## R-manganese dioxide
PBE+U results
remark: not the ground state
maximum local spin moment: 3.069 μB
experiment: MnO2 (P42/mnm): ordered moment = 2.34 μB (for Mn)

## tetragonal PbRuO3 (lead ruthenium oxide) in I4/mcm
HSEsol results
maximum local spin moment: 1.097 μB

## orthorhombic iron antimonate (FeSbO4) in Cmmm
LDA+U results
maximum local spin moment: 4.122 μB

## rhombohedral Cd2Zn5O7 (cadmium zinc oxide) in R3m, neutral vacant zinc site (site 2 of 5), 42-atom supercell
r2SCAN results
maximum local spin moment: 0.385 μB

## rhombohedral BiFeO3 in R3c
r2SCAN+rVV10 results
maximum local spin moment: 3.969 μB
experiment: ordered moment = 3.8 μB (for Fe, approximate)

## double perovskite ReCoSr2O6
PBE results
maximum local spin moment: 2.340 μB

## orthorhombic ordered Ge0.5Si0.5O2 in Cmmm, nitrogen at the oxygen position (next to 2 Ge and 1 Si), -1% equibiaxial strain parallel to (001), a {001} plane of the underlying tetragonal lattice, N doping level 12.5%
PBEsol results
remark: doubtful
maximum local spin moment: 0.535 μB

## monoclinic cesium hydrogen sulfate (CsHSO4) in P21/c, nitrogen at the oxygen position (site 3 of 4), 1-in-16 replacement
PBEsol results
remark: doubtful
maximum local spin moment: 0.222 μB

## CdMnTi2O6 in Pc
r2SCAN results
remark: not the ground state
maximum local spin moment: 4.081 μB

## orthorhombic ordered Sn0.5Ge0.25Si0.25O2 in Cmmm, neutral vacant tin site, 24-atom supercell
PBE+D3 results
maximum local spin moment: 0.762 μB

## HfVSe4 in P21/c, (001) surface, 11.9 Å film
HSE06 results
maximum local spin moment: 1.733 μB

## orthorhombic ordered AlP0.25As0.75 in Pmm2, neutral aluminum-on-phosphorus antisite, -2.4% biaxial strain in the (001) plane, 32-atom supercell
HSE06 results
maximum local spin moment: 0.000 μB

## ilmenite-type NiMnO3
r2SCAN+rVV10 results
maximum local spin moment: 2.423 μB
experiment: ordered moment = 2.2 μB (for Mn, neutron diffraction)

## GeSi11 in Pmm2, neutral Si vacancy (site 3 of 7), 24-atom cell
LDA results
maximum local spin moment: 0.000 μB

## Tm2CdS4 in Fd-3m
LDA results
maximum local spin moment: 1.595 μB

## hexagonal cesium manganese iodide (CsMnI3) in P63/mmc
PW91 results
maximum local spin moment: 4.224 μB
experiment: ordered moment = 3.7 μB (powder, for Mn, neutron diffraction)

## rhombohedral chromium(III) chloride, ultrathin sheet, layer number N = 1
LDA results
maximum local spin moment: 2.635 μB
hole effective mass (harmonic mean over directions): 3.697 mₑ

## zinc silicate-II, neutral vacant zinc site, 28-atom supercell
r2SCAN results
maximum local spin moment: 0.221 μB

## rutile-type vanadium(II) fluoride, (001) surface, t_film = 8.2 Å
PBE results
maximum local spin moment: 2.648 μB

## cubic VLi6Br2Cl6 in Fm-3m
PBEsol results
maximum local spin moment: 2.486 μB

## rhombohedral potassium chromium disulfide (KCrS2) in R-3m
SCAN results
maximum local spin moment: 3.027 μB
experiment: ordered moment = 3.04 μB (powder, for Cr, neutron diffraction)

## rhombohedral MnBi2Te4 (manganese bismuth telluride) in R-3m
LDA results
maximum local spin moment: 4.581 μB
experiment: ordered moment = 4.04 μB (for Mn, 10 K, neutron powder diffraction)

## monoclinic TiZrNbHfO8 in Pm
PBEsol results
maximum local spin moment: 0.376 μB
ΔE_mix vs. Pm Hf2ZrTiO8 and Pm Nb2ZrTiO8: -2.445 meV per atom

## orthorhombic ordered Mg0.25Zn0.75S in Pmm2, phosphorus at the sulfur position (next to 2 Mg and 2 Zn), 12.5% P-doped, under +3% (001) epitaxial strain
RPBE results
maximum local spin moment: 0.529 μB

## rhombohedral ScBi2FeO6 (scandium bismuth iron oxide) in R3
LDA results
maximum local spin moment: 4.083 μB

## BaSrNBr in R3m, C substituting for N, 1 in 7
PBEsol results
remark: doubtful
maximum local spin moment: 0.580 μB

## orthorhombic chromium(III) oxychloride (CrOCl) in Pmmn, ultrathin sheet, thickness of 3 layers
HSEsol results
maximum local spin moment: 2.465 μB

## Ni2Cu3 in C2/m, (001) surface, 4.0 Å film
r2SCAN results
maximum local spin moment: 0.809 μB

## tetragonal barium manganese arsenide (BaMn2As2) in I4/mmm
r2SCAN+rVV10 results
maximum local spin moment: 3.632 μB
experiment: ordered moment = 3.9 μB (ThCr2Si2 type, for Mn)

## triclinic Li2CuW2O8 (lithium copper tungsten oxide) in P-1
revTPSS results
maximum local spin moment: 0.626 μB
experiment: ordered moment = 0.65 μB (for Cu, 1.5 K, neutron powder diffraction)

## rhombohedral manganese sulfide (MnS) in R-3m
r2SCAN results
maximum local spin moment: 4.326 μB
experiment: MnS (α, Fm-3m): ordered moment = 5 μB (for Mn, 4.2 K)

## rhombohedral As2FeAlO6 in R3m
PBE results
maximum local spin moment: 3.952 μB